Simulation summary

According to GGA-PBEsol, a 2D sheet of gallium(II) sulfide (uniaxial strain of +6% in the sheet plane, transverse to the shortest primitive vector) has an ionization energy of 6.10 eV. According to GGA-PBE, a 2D sheet of WTaSe₄ (uniaxial strain of +2% in the sheet plane, transverse to the shortest primitive vector) has a unit cell dimension a of 3.390 Å, a lattice parameter b of 6.021 Å, an average nearest-neighbor distance of 2.574 Å, a z_max − z_min of the atomic positions of 3.361 Å, a shortest Ta–neighbor distance in the first coordination shell of 2.590 Å and a maximum first-shell bond length around tantalum of 2.627 Å. At the optB86b-vdW level, ZrNbN2 (Fd-3m) (remark: doubtful: it includes the strain energy of another functional's geometry) shows a relative energy E_rel (reference: P4/mmm ordering) of -23.08 meV/atom. At the revPBE level, rhombohedral NbAgS₃ (R3c) shows a calculated bandgap of 0.28 eV. At the GGA-PBEsol level, orthorhombic nickel(II) sulfide (Cmc2₁) (at the lattice parameters of MnS) shows a near-Fermi-level density of states (DOS, window half-width ≈ 0.4 eV) of 1.346 states/eV per atom. Experimentally, PdLi (P-6m2) has a = 2.751, c = 4.227 Å (diffraction). According to GGA-PBEsol, hexagonal PdLi (P6̄m2) has a unit cell dimension a of 2.741 Å, a ρ of 6.982 g cm⁻³, an average nearest-neighbor distance of 2.607 Å, a shortest Pd–neighbor distance in the first coordination shell of 2.607 Å and a maximum first-shell bond length around palladium of 2.741 Å. At the GGA-PBE level, rhombohedral SnPbSTe (R3m) (+1.2% isotropic strain within the (112̄0) plane) shows a mean atomic volume of 30.3 A^3/atom. According to RPBE, trigonal InCuCo (P3m1) has a near-Fermi-level density of states (DOS, window half-width ≈ 0.2 eV) of 0.925 states/eV per atom, an average vF of 2.880 10⁵ m/s, a spin polarisation near the Fermi level of -55.61 % and a maximum site-projected spin moment of 1.250 μB. According to PBE0@PBE, orthorhombic BC₂P (P222₁) has a calculated Eg^dir of 2.272 eV. At the r²SCAN level, tetragonal ordered In₀.₅Al₀.₅N (P4/mmm) shows a lowest q = 0 optical phonon frequency ν_opt (minus sign if imaginary) of -146.0 cm⁻¹. According to PET-OMAD-S (machine-learned potential), B1 hafnium carbide (+1% isotropic strain within the (001) plane) (remark: without LO-TO splitting) has a highest Γ-point phonon frequency of 412 cm⁻¹. According to PBE0, rhombohedral VCu₃SeS₃ (R3m) (+2.25% isotropic strain within the (0001) plane) has a calculated bandgap of 2.78 eV.